Crystal  Space group  Case  measured  Theory  Remark  Result
Na2PtZn  P4/mmm  -  -  SevenNet-l3i5 (machine-learned potential)  -  E_f 0.0 eV atom⁻¹
ordered Sn0.5Ge0.5Se2  P2/m  -3% biaxial strain parallel to (100)  -  LDA  -  computed band gap 0.0 eV
ilmenite-type MgSnO3  R-3  -  -  SevenNet-0 (machine-learned potential)  -  E_f -2.1 eV atom⁻¹
Zn3O2S  Imm2  12 GPa  -  PBE  -  atomic volume 13 Å^3/atom
elpasolite Cs2LiLaCl6  Fm-3m  +2.25% [001]/[110] shear strain  -  PBEsol  -  computed band gap 4.7 eV
ZnScGaC2  P-4m2  -  -  SevenNet-0 (machine-learned potential)  -  bulk modulus 139 GPa
Al3PAs2  I-4m2  -  -  PBE  -  mh* (harmonic average over directions) 0.267 m0; arithmetic mean of the Voigt and Reuss shear moduli 42.16 GPa; VRH Young's modulus 105.9 GPa; single-crystal elastic constant C11 136.8 GPa; single-crystal elastic constant C12 27.62 GPa
Zr3Ta2Si3  P63/mcm  -  -  MACE-MPA-0 (machine-learned potential)  -  arithmetic mean of the Voigt and Reuss shear moduli 86.35 GPa; VRH Young's modulus 221.0 GPa; single-crystal elastic constant C11 313.5 GPa; single-crystal elastic constant C12 127.9 GPa; single-crystal elastic constant C13 72.06 GPa; single-crystal elastic constant C33 334.3 GPa
V2ReRu  Fm-3m  -  -  PET-OMat-S (machine-learned potential)  -  lowest optical phonon frequency at Γ (imaginary shown as negative) 146.5 cm⁻¹
ordered Sc0.5Al0.5N  R-3m  -  -  PBE  -  computed minimum vertical band gap 1.555 eV
TiSiC2  P3m1  +3% biaxial strain parallel to (0001)  -  LDA  doubtful  CBM effective mass 0.83 m0
Ca2MoFeSi2  P-4m2  at 6 GPa  -  PBEsol  -  computed band gap 0.0 eV
SiO2  P6222  -  SiO2 (alpha, P3121): formation enthalpy -910.94 kJ/mol (298 K)  SCAN  doubtful: it includes the strain energy of another functional's geometry  E_f -3.1 eV atom⁻¹
CaBi2  Cmcm  -  volume 30.82 Å³/atom (diffraction)  PBEsol  -  atomic volume 30 Å^3/atom
Sr2LaNbO6  Pmm2  -  -  HSE06@PBE  -  computed band gap 4.0 eV
L10 AuCu  -  +2% biaxial strain parallel to (001)  -  PET-OMat-S (machine-learned potential)  -  lowest optical phonon frequency at Γ (imaginary shown as negative) 155.7 cm⁻¹